Calculated properties

Measurements on unstrained SiC (F-43m) find an electronic permittivity of 6.52. silicon carbide (P3m1) ((0001)-plane biaxial strain: -1.5%) was studied in GGA-PBE, where its lowest optical-branch frequency at the BZ center (negative for an imaginary mode) equals 164.3 1/cm and its orientationally averaged electronic relative permittivity ε_r,∞ equals 7.023.

Within GGA-PBE, Cs2PbGeBr6 (P4/mmm) is found to have an average volume per atom of 39.6 Å3/atom.

Within GGA-PBE, a free-standing 2D crystal of Ga3P2N is found to have a VBM depth below vacuum of 4.88 eV.

ordered Mg0.25Cd0.25Zn0.5O (R3m) was studied in MACE-MPA-0+D3(BJ) (machine-learned potential), where its VRH shear modulus G equals 31.61 GPa, its VRH-averaged elastic modulus E equals 86.99 GPa, its elastic constant C11 equals 170.7 GPa, its elastic constant C12 equals 87.15 GPa, its elastic constant C13 equals 83.55 GPa and its elastic constant C33 equals 205.6 GPa.

Within PBE+D3(BJ), ordered W0.5Mo0.5S1.5Te0.5 (P3m1) is found to have a cell length a of 3.234 angstrom, a c lattice constant of 12.46 angstrom, a density ρ of 7.407 g/cm^3, a ⟨d_NN⟩ of 2.463 angstrom, a shortest center-to-vertex distance in the S coordination polyhedron of 2.407 angstrom and a first-shell S bond distance (max.) of 2.420 angstrom.

PbCu2O3 (Cmmm) was studied in PET-OMat-S (machine-learned potential), where its bulk modulus K equals 99 GPa.

In5Au2Sb7 (R3m) was studied in GGA-PBE, where its computed energy band gap equals 0.00 eV.

Within GGA-PBEsol, L10 PtPd (P4/mmm) (-1% biaxial strain in the (001) plane) (remark: without LO-TO splitting) is found to have a maximum zone-center phonon frequency (no LO-TO splitting) of 215 1/cm.

ordered AlAs0.5Sb0.5 (Cm) ((100)-plane biaxial strain: -0.8%) was studied in GGA-PBEsol, where its computed minimum vertical band gap equals 0.575 eV.

Within GGA-PBEsol, TaNbO5 (Pm) ((001)-plane biaxial strain: +0.75%) is found to have a computed minimum vertical band gap of 2.201 eV.

Within HSE, Rb2ScAgBr6 (Fm-3m) ((111)-plane biaxial strain: +4.5%) is found to have a computed energy band gap of 4.03 eV.

Hf2ZrS6 (R-3) ((0001)-plane biaxial strain: +1.5%) was studied in PBE+D3(BJ), where its average volume per atom equals 22.1 Å3/atom.

CuAu-ordered GaP0.5As0.5 was studied in PET-OMAD-S (machine-learned potential), where its average volume per atom equals 21.4 Å3/atom.

A free-standing 2D crystal of CaSn3O4 was studied in HSE06@PBE (remark: doubtful), where its VBM depth below vacuum equals 5.77 eV.

In the lab, TlInS2 (R-3m) shows a volume of 23.39 Å³/atom (diffraction). Within GGA-PBEsol, TlInS2-II (R-3m) is found to have an average volume per atom of 23.3 Å3/atom.

Experimentally, Ga2AlN3 (alloy, P63mc) has a band gap of 4.09 eV (film, photoluminescence peak). Within GLLB-SC, Ga2AlN3 (P3m1) is found to have a computed energy band gap of 3.87 eV.